We ran PET-OMAD-S+D3(BJ) (machine-learned potential) on ordered Ta₀.₂₅Nb₀.₇₅P (space group Cc) (Cc atomic arrangement with 50% mixed pairs) and found that its shear modulus (Hill average) is 104.9 GPa, its Young's modulus (Hill average) is 267.6 GPa, its highest zone-centre vibration of the computed cell is 437.0 cm⁻¹, its energy relative to the C2 order is 0.169 meV/atom, its Poisson's ratio (Hill average) is 0.276 and its longitudinal speed of sound in a polycrystal is 6.480 km/s.
We ran PET-OMat-S (machine-learned potential) on CoRu (space group Cm) and found that its shear modulus (Hill average) is 134.6 GPa, its Young's modulus (Hill average) is 327.7 GPa, its Poisson's ratio (Hill average) is 0.217, its longitudinal speed of sound in a polycrystal is 5.867 km/s, its transverse speed of sound in a polycrystal is 3.525 km/s and its elastic Debye temperature is 503.3 K.
We ran PET-OMat-S (machine-learned potential) on CoPt4Pd3Si8 (space group Pm) and found that its shear modulus (Hill average) is 60.49 GPa, its Young's modulus (Hill average) is 161.5 GPa, its Poisson's ratio (Hill average) is 0.335, its longitudinal speed of sound in a polycrystal is 5.007 km/s, its transverse speed of sound in a polycrystal is 2.495 km/s and its elastic Debye temperature is 339.7 K.
We ran r²SCAN on cubic CsMnF3 (space group Pm-3m) and found that its shear modulus (Hill average) is 33.36 GPa, its Young's modulus (Hill average) is 86.43 GPa, its largest spin moment on one atom is 4.594 μB, its Poisson's ratio (Hill average) is 0.295, its longitudinal speed of sound in a polycrystal is 4.771 km/s and its transverse speed of sound in a polycrystal is 2.571 km/s. In the lab, it shows an ordered moment of 4.77 μB (for Mn, 10 K, neutron powder diffraction).
When GaBiN₂ (space group R3̄m) is calculated with PET-MAD-S 1.6 (machine-learned potential), the shear modulus (Hill average) is 50.16 GPa, the Young's modulus (Hill average) is 137.8 GPa, the elastic constant C11 is 263.2 GPa, the elastic constant C12 is 166.7 GPa, the elastic constant C13 is 108.8 GPa and the elastic constant C33 is 334.2 GPa.
We ran SevenNet-l3i5+D3(BJ) (machine-learned potential) on Bi₂Te₃ (dibismuth tritelluride) (space group R3̄m) and found that its shear modulus (Hill average) is 16.18 GPa, its Young's modulus (Hill average) is 42.23 GPa, its elastic constant C11 is 61.03 GPa, its elastic constant C12 is 22.36 GPa, its elastic constant C13 is 28.43 GPa and its elastic constant C33 is 45.16 GPa. In experiments on it, the shear modulus is 18 GPa (polycrystal, 300 K, resonant ultrasound), the Young's modulus is 47 GPa (polycrystal, 300 K, resonant ultrasound), the C11 is 68.47 GPa (single crystal, 300 K, sound velocity), the C12 is 21.8 GPa (280 K, ultrasound), the C13 is 27.04 GPa (single crystal, 300 K, sound velocity) and the C33 is 52 GPa (Brillouin scattering near the c axis).
When fluorite cadmium difluoride (in the CaF₂ lattice) is calculated with SevenNet-0 (machine-learned potential), the shear modulus (Hill average) is 17.75 GPa, the Young's modulus (Hill average) is 49.71 GPa, the elastic constant C11 is 142.3 GPa, the elastic constant C12 is 53.42 GPa, the elastic constant C44 is 8.53 GPa and the Poisson's ratio (Hill average) is 0.400. Measurements on unstrained CdF2 (Fm-3m) find a shear modulus of 33 GPa, a C11 of 182.7 GPa and a C12 of 66.7 GPa. Measurements on unstrained CdF2 (fluorite, Fm-3m) find a C44 of 22 GPa (single crystal, 295 K) and a Poisson's ratio of 0.36 (295 K, Hill average of single-crystal constants, ultrasonic pulse).
When ScYSi₂O₇ (space group C2/c) (C2 atomic arrangement with 33% mixed pairs) is calculated with MACE-MPA-0 (machine-learned potential), the shear modulus (Hill average) is 61.06 GPa, the Young's modulus (Hill average) is 160.7 GPa, the highest zone-centre vibration of the computed cell is 1059 cm⁻¹, the energy relative to the C2 order with 100% unlike pairs is 19.67 meV/atom, the Poisson's ratio (Hill average) is 0.316 and the longitudinal speed of sound in a polycrystal is 7.944 km/s.
We ran PET-OMAD-S (machine-learned potential) on hcp metallic silver (space group P6₃/mmc) (initial structure: hcp) and found that its shear modulus (Hill average) is 40.89 GPa, its Young's modulus (Hill average) is 109.6 GPa, its energy relative to the fcc structure is 6.94 meV/atom, its Poisson's ratio (Hill average) is 0.341, its longitudinal speed of sound in a polycrystal is 3.966 km/s and its transverse speed of sound in a polycrystal is 1.949 km/s. When Ag (Fm-3m) is measured, the shear modulus is 30.3 GPa (293 K, isotropic aggregate), the Young's modulus is 81 GPa, the longitudinal speed of sound is 3.65 km/s (polycrystal, 295 K) and the transverse speed of sound is 1.61 km/s (isotropic). When Ag (fcc, Fm-3m) is measured, the Poisson's ratio is 0.37.
We ran PET-MAD-S 1.6 (machine-learned potential) on Na₂Cs₂PBr (space group P4mm) and found that its shear modulus (Hill average) is 8.96 GPa, its Young's modulus (Hill average) is 22.42 GPa, its elastic constant C11 is 33.79 GPa, its elastic constant C12 is 1.29 GPa, its elastic constant C13 is 9.96 GPa and its elastic constant C33 is 24.91 GPa.
We ran PET-OMat-S (machine-learned potential) on Hf₃Si₃N₈ (space group P6̄) and found that its shear modulus (Hill average) is 42.58 GPa, its Young's modulus (Hill average) is 116.9 GPa, its elastic constant C11 is 206.9 GPa, its elastic constant C12 is 145.9 GPa, its elastic constant C13 is 89.96 GPa and its elastic constant C33 is 310.5 GPa.
When ordered Mn₃Ga₀.₅Al₀.₅ (space group Cmmm) is calculated with PET-OMat-S (machine-learned potential), the shear modulus (Hill average) is 62.77 GPa and the Young's modulus (Hill average) is 161.5 GPa.
When beta-Sn3N4 (space group P63/m) is calculated with GGA-PBEsol, the shear modulus (Hill average) is 31.34 GPa, the Young's modulus (Hill average) is 86.18 GPa, the elastic constant C11 is 142.9 GPa, the elastic constant C12 is 108.8 GPa, the elastic constant C13 is 71.50 GPa and the elastic constant C33 is 257.1 GPa. In the lab, Sn3N4 (γ, spinel, Fd-3m) shows a shear modulus of 64 GPa (nanoindentation).
We ran PET-MAD-S 1.6 (machine-learned potential) on MoHf₂N₃ (space group P3̄m1) and found that its shear modulus (Hill average) is 96.49 GPa, its Young's modulus (Hill average) is 255.7 GPa, its elastic constant C11 is 363.3 GPa, its elastic constant C12 is 196.6 GPa, its elastic constant C13 is 172.1 GPa and its elastic constant C33 is 386.1 GPa.
We ran r²SCAN on chalcopyrite silver gallium ditelluride and found that its shear modulus (Hill average) is 18.24 GPa, its Young's modulus (Hill average) is 48.44 GPa, its elastic constant C11 is 63.42 GPa, its elastic constant C12 is 38.13 GPa and its elastic constant C13 is 39.55 GPa.
When TiLi₅NAs₂ (space group P4/mmm) is calculated with MACE-MPA-0 (machine-learned potential), the shear modulus (Hill average) is 36.70 GPa, the Young's modulus (Hill average) is 87.77 GPa, the elastic constant C11 is 69.25 GPa, the elastic constant C12 is 21.94 GPa, the elastic constant C13 is 31.13 GPa and the elastic constant C33 is 160.9 GPa.